compound & symmetry & case & functional & remark & result & expt. \\
\hline
Hf3GeO8 & P2/m, monoclinic & at a pressure of 3 GPa & PBE & - & lattice parameter a 4.733 Å; unit-cell parameter b 3.157 Å; length of lattice vector c 9.482 Å; density 8.627 g/cm^3; average nearest-neighbour interatomic distance 2.006 Å; ⟨d⟩ from the Ge site to its 6 NNs 1.962 Å & - \\
YGa3Te4 & I422, tetragonal & - & r²SCAN & - & lattice parameter a 7.906 Å; length of lattice vector c 6.914 Å; density 6.214 g/cm^3; average nearest-neighbour interatomic distance 2.897 Å & - \\
InGa3Al2As6 & Cm, monoclinic & - & revTPSS & - & theoretical minimum direct band gap 0.722 eV & - \\
PtNiAl3 & P3m1, trigonal & biaxially strained by +3% in the (0001) plane & PBE & - & cell volume per atom 15.9 Å³ per atom & - \\
RbMgBi & P4/nmm, tetragonal & same cell size and shape as KMgBi & PBEsol & - & m_h* (harmonic average over directions) 0.386 m0; G_H 12.98 GPa; isotropic Young's modulus in the Voigt–Reuss–Hill (VRH) scheme 33.65 GPa; elastic constant C11 55.30 GPa; elastic constant C12 11.41 GPa & - \\
ScGa2BN4 & P3m1 & - & GW (G0W0@PBE) & - & theoretical bandgap 3.40 eV & - \\
Zr4C3 & R-3m, rhombohedral & - & PBEsol & - & E_f -0.83 eV atom⁻¹ & - \\
PdCo3 & P4/mmm, tetragonal & - & PBEsol & - & free-carrier plasma energy in the c direction 6.076 eV; orientation-averaged ρλ product 6.047 10⁻¹⁶ Ω m²; basal-plane resistivity scaling figure of merit (ρ_0λ) 5.348 10⁻¹⁶ Ω m²; out-of-plane (c-axis) ρλ product 8.189 10⁻¹⁶ Ω m² & - \\
LaRh3Ga2 & P6/mmm, hexagonal & biaxially strained by +1% in the (0001) plane & PBEsol & doubtful & E_strain 2.023 meV/atom & - \\
Cu2ZnSiSe4 & I-4, tetragonal & - & PBEsol & - & cell volume per atom 20.8 Å³ per atom & - \\
AlNbO4 & I41/a, tetragonal & - & PBE & - & θ_D from the mean sound velocity 522.5 K & - \\
TcN & Pm-3m, cubic & at a pressure of 3 GPa & PBEsol & - & cell volume per atom 10.6 Å³ per atom & - \\
LaMn2Si2 & I4/mmm & - & revPBE & - & theoretical bandgap 0.00 eV & - \\
MgB2Cl8 & P-3m1, trigonal & - & PET-OMat-S+D3(BJ) (machine-learned potential) & - & E_f -1.27 eV atom⁻¹ & - \\
BiGaO3 & R-3, rhombohedral & - & PBEsol & - & E_f -1.56 eV atom⁻¹ & - \\
WMoTe4 & Pmma & +1% uniaxial strain along [001], other dimensions held & rVV10 & - & E_strain 0.952 meV/atom; uniaxial stress (+ tensile, − compressive) 1.128 GPa & - \\
TiAl3-type VPt3 & - & - & PBEsol & - & cell volume per atom 14.4 Å³ per atom & volume = 14.58 Å³/atom (diffraction) \\
SnReS4 & P3m1, trigonal & - & TPSS & - & magnetic moment 0.14 μB per atom & - \\
MoSeTe & P63mc, hexagonal & - & rev-vdW-DF2 & - & m_h* (harmonic average over directions) 1.168 m0 & - \\
In2PSb & P3m1 & - & r²SCAN+D3(BJ) & doubtful: it includes the strain energy of another functional's geometry & E_f -0.23 eV atom⁻¹ & - \\
SnZnO2 & P4mm, tetragonal & at a pressure of 1.5 GPa & GLLB-SC & - & m_e* 0.51 m0 & - \\
ZrSe2 & - & sheet & WC & - & E_vac − E_CBM 5.26 eV & - \\
TiSiO4 & Cmmm, orthorhombic & - & LDA & - & aggregate shear-wave velocity V_S 5.972 km s⁻¹; θ_D from the mean sound velocity 953.2 K & - \\
MnNbAs2 & P-3m1 & +2% biaxial strain in the (0001) plane, other dimensions held & PBE & doubtful: it relaxed to a cell whose proportions differ from the given one's by over 8% & magnetic moment 0.90 μB per atom & - \\